Within PET-MAD-S 1.6 (machine-learned potential), ZrWTe8 in P422 is found to have a bulk modulus of 29 GPa.
VGaP in P-62m (at the lattice parameters of TaGaP) was studied in PBEsol, where its density of states within about 0.2 eV of the Fermi level equals 0.822 states/eV per atom.
Within HSE06@PBE, ordered Al0.75In0.25P in P-43m ((001) in-plane biaxial strain of -0.5%) is found to have a computed smallest direct gap of 2.376 eV.
fluorite-type cobalt disilicide was studied in r²SCAN (remark: without LO-TO splitting), where its top optical phonon equals 351 cm⁻¹.
Within r²SCAN, β-FeB in Pnma (spins alternating (010) planes) is found to have a net moment of 0.0 μB per atom. As measured, FeB (FeB type, Pnma) has a saturation moment per atom of 0.56 μB (bulk magnetic measurements).
CuAu-ordered Ga0.5Al0.5N (uniaxial [001] strain of -2%) was studied in PBEsol, where its lowest optical phonon at the zone centre (negative if imaginary) equals 256.4 cm⁻¹ and its mean electronic relative permittivity equals 5.199. In experiments on Ga0.5Al0.5N (alloy, P63mc), the electronic permittivity is 4.4 (film, in the basal plane, infrared ellipsometry).
Within r²SCAN, a sheet of Al4Se3S is found to have a computed smallest direct gap of 2.418 eV.
Within PET-OMat-S (machine-learned potential), Ru2Co3Cu5 in P-6m2 ((10-10) in-plane biaxial strain of -1%) is found to have an energy relative to the unstrained cell of 2.304 meV/atom and a mean in-plane stress, positive in tension of -3.147 GPa.
GeTi3O8 in Cmmm was studied in SevenNet-l3i5 (machine-learned potential), where its volume equals 10 Å³ per atom.
ordered Cd0.25Zn0.75O in P-4m2 was studied in MACE-MPA-0 (machine-learned potential), where its shear modulus (Hill average) equals 32.33 GPa, its Young's modulus (Hill average) equals 88.67 GPa, its elastic constant C11 equals 176.4 GPa, its elastic constant C12 equals 63.82 GPa, its elastic constant C13 equals 103.2 GPa and its elastic constant C33 equals 139.5 GPa.
Within Stillinger-Weber (force field), CdZnS2 in P3m1 (+1.2% biaxial strain in the (10-10) plane) is found to have a volume of 22 Å³ per atom.
ScGa2BP4 in Pm was studied in PBE, where its hole mass (harmonic mean over directions) equals 0.701 m_e.
Mg4Zn4S5Se3 in R3m was studied in PBE, where its hole mass (harmonic mean over directions) equals 0.435 m_e.
Within PBEsol, Sr5Si3 in I4/mcm is found to have a density of states within about 0.4 eV of the Fermi level of 0.485 states/eV per atom.
Within PBEsol, Au2CuSn3 in C2/m (uniaxial [010] strain of +2%) is found to have a volume of 21 Å³ per atom.
Within r²SCAN, TiTaAl2 in C2/m (uniaxial [010] strain of -1.5%) is found to have a longest distance from Ta to its first shell of neighbours of 2.882 Å.
A sheet of BiSbSe3 (+2.4% in-plane biaxial strain) was studied in PBE, where its electron affinity equals 5.4 eV.
Os2P3C in Pmn2_1 (under 8 GPa) was studied in PBEsol, where its density of states within about 0.4 eV of the Fermi level equals 0.327 states/eV per atom.
gray elemental selenium was studied in PBE, where its lowest optical phonon at the zone centre (negative if imaginary) equals 86.86 cm⁻¹.
Pb3S2Se in I4/mmm was studied in PBEsol, where its bulk modulus equals 57 GPa.
Within PET-OMAD-S+D3(BJ) (machine-learned potential), Si2GeO6 in C222 ((001) in-plane biaxial strain of -1%) is found to have an energy relative to the unstrained cell of 0.943 meV/atom and a mean in-plane stress, positive in tension of -1.041 GPa.
Ba2CrReO6 in Fm-3m was studied in PBE (remark: doubtful), where its lowest optical phonon at the zone centre (negative if imaginary) equals 127.6 cm⁻¹.
SnGeSi2O8 in Pmmm was studied in PBEsol, where its static permittivity equals 20.
Within HSE06@PBE, a sheet of NbWReS6 (+1% uniaxial strain in its plane, at right angles to a shortest lattice vector, other dimensions held) (remark: doubtful: the step to a band edge, which was taken from another method's bands, may not hold here) is found to have an electron affinity of 4.1 eV.
Fe3PtNi in P4mm (+2.4% uniaxial strain along [001], other dimensions held) was studied in PBEsol (remark: doubtful), where its net moment equals 1.8 μB per atom.
Within r²SCAN, lutetium orthoniobate in P2_1 (remark: doubtful: it includes the strain energy of another functional's geometry) is found to have an energy of formation of -3.5 eV per atom.
ordered Sn0.25Ge0.75O2 in C2/m (uniaxial [001] strain of +0.5%) was studied in RPBE, where its hole mass (harmonic mean over directions) equals 1.375 m_e.
H2YGaO4 in Pm (-2% biaxial strain in the (001) plane) was studied in HSEsol, where its computed band gap equals 4.9 eV.
BaAl2HfO6 in R32 (under 4.5 GPa) was studied in PBE, where its computed band gap equals 3.2 eV.
Si2CGe in P3m1 was studied in LDA, where its density of states within about 0.4 eV of the Fermi level equals 0.231 states/eV per atom.
Within PBE, InBAsSb in R3m is found to have a volume of 22 Å³ per atom.
Within PBEsol, a sheet of NbO2 (+1.6% uniaxial strain along a shortest lattice vector) (remark: doubtful: the cells may differ in a second way, such as a distortion that only some of them made, so their differences needn't come from the stated change) is found to have a work function of 7.1 eV.